DFT results

WO2 in Fm-3m / r2SCAN meta-GGA / average volume per atom: 9.9 Å³/atom; vs measured: WO2 (P21/c): volume 11.09 Å³/atom (diffraction)
RuIr3 in Cmmm / DFT (PBEsol) / electronic density of states near the Fermi level (within about 0.2 eV): 0.871 states/eV per atom / average band velocity magnitude at EF: 6.893 10⁵ m/s / Drude ħω_p (rms average over x, y and z): 9.970 eV / ρ × λ (directional average): 3.932 10⁻¹⁶ Ω m²
Ca3Cu2Ga in P4/mmm / MACE-MPA-0 (machine-learned potential) (remark: without LO-TO splitting) / ω_max(Γ): 174 cm^-1
Rb2Zn2OSe2 in C2/m / DFT-LDA (remark: doubtful: it includes the strain energy of another functional's geometry) / formation energy per atom: -1.19 eV per atom
MnRuPdAl in F-43m, using the MnRuNiAl cell parameters / r2SCAN+SOC / net magnetic moment μ: 1.02 Bohr magnetons per atom
GeSiC in P3m1, at 3 GPa / r2SCAN meta-GGA / volume change: -2.132 %
Tl3Cd2Cl7 in I4/mmm / optB88-vdW / modulus of rigidity (Hill average): 8.39 GPa / Young's modulus (Voigt–Reuss–Hill average): 22.91 GPa / elastic tensor component C11: 52.48 GPa / elastic tensor component C12: 13.34 GPa / elastic tensor component C13: 18.38 GPa
SrCu3Ag2 in P6/mmm / DFT (PBEsol) (remark: doubtful) / electronic density of states near the Fermi level (within about 0.2 eV): 0.457 states/eV per atom